DFT results

We ran r²SCAN+D4 on paraelectric SbSI (Pnma) and found that its elastic constant C33 is 29.4 GPa, its elastic constant C44 is 18.9 GPa and its elastic constant C66 is 7.0 GPa. When 1T-HfTe2 (P-3m1) is calculated with r²SCAN+D3, the longitudinal speed of sound is 2.65 km/s, the transverse speed of sound is 1.63 km/s and the Debye temperature is 164 K. We ran r²SCAN0 on β′-MgAg and found that its bulk modulus is 68 GPa. Experiment gives it a bulk modulus of 68.6 GPa (beta', single crystal, 77 K, from single-crystal elastic constants). When Bi6Cu3S10I (Pnma) is calculated with r²SCAN+D4, the volume is 23.8 Å³/atom. Experimentally, it has a volume of 23.98 Å³/atom (296 K, diffraction).